Computed values

α-Zr2N2S, ε_biax = -1% in the (0001) plane by mBJ -> calculated band gap 1.2 eV; vs expt.: Zr2N2S (P63/mmc): optical gap 2.9 eV (film, nanostructure, 99 nm, ellipsometry)
B2 RuAl [Pm-3m] by DFT (r2SCAN) -> cell volume per atom 13 Å^3/atom; vs expt.: volume 13.39 Å³/atom (diffraction)
rhombohedral TiNbC (titanium niobium carbide) [R3m, no. 160] by MACE-MPA-0 (machine-learned potential) -> elastic tensor component C11 325.8 GPa, elastic tensor component C12 141.2 GPa, elastic tensor component C13 86.13 GPa, elastic tensor component C33 235.7 GPa, elastic tensor component C44 1.37 GPa
rhombohedral LiCoSe2 (lithium cobalt selenide) [R-3m, no. 166] by DFT (PBEsol) -> elastic tensor component C33 69.56 GPa, elastic tensor component C44 22.56 GPa, Poisson's ratio (Hill) 0.276, isotropic aggregate VP 4.359 km/s, polycrystalline shear wave velocity 2.426 km/s, elastic-constant Debye temperature TD 316.8 K